Crystal  Symmetry  Functional  Remark  Result  measured
ScMoN2(31-1)  C2/m  r²SCAN  -  E_surf 1.44 J/m²  -
BaSr2MgSi2O8(01-11)  P-3m1  r²SCAN  may be polar  E_surf 1.88 J/m²  -
SnIrO4(010)  P2_1/c  r²SCAN  -  E_surf 1.83 J/m²  -
Y3CoO6  Cmc2_1  r²SCANh  -  calculated minimum direct energy gap 2.52 eV; calculated density 5.31 g/cm^3; ΔE vs. competing phases 24 meV per atom  -
Na2CuIn2(10-11)  R-3m  r²SCAN  -  E_surf 0.32 J/m²  -
PbRu15C64O64  C2/m  HSE06  -  calculated energy gap 1.28 eV  -
Bi2NiO6  P4_2/mnm  r²SCAN+U+rVV10  -  shear modulus of elasticity 65 GPa; tensile modulus 171 GPa  -
trimanganese silicide(111)  Fm-3m  r²SCAN  -  E_surf 1.74 J/m²  -
Ni2NbAl(110)  Fm-3m  RPBE  -  E_ads(N) from RPBE -1.71 eV  -
Mg2ZnS3  Cmc2_1  HSE06  -  volume 21.8 A^3/atom  -
zinc telluride  F-43m  DD-r²SCANH with spin-orbit coupling  -  calculated energy gap 2.19 eV  band gap = 2.39 eV (2 K)
SrRu2Sb2  I4/mmm  PBEsol  -  enthalpy of formation -0.41 eV per atom  -